Benchmark for NaAuSe2 (P21/c)

### Volume
| source | value | notes |
|---|---|---|
| DFT (PBEsol) | 23.76 Å³/atom | calculated |
| PET-OMAD-S (machine-learned potential) | 23.79 Å³/atom | calculated |
| MACE-MPA-0 (machine-learned potential) | 25.64 Å³/atom | calculated |
| DFT (PBE) | 25.35 Å³/atom | calculated |
| HSE06 hybrid DFT | 24.76 Å³/atom | calculated |
| r2SCAN meta-GGA | 24.3 Å³/atom | calculated |
| r2SCAN+rVV10 | 23.56 Å³/atom | calculated |
| experiment | 23.74 Å³/atom | diffraction |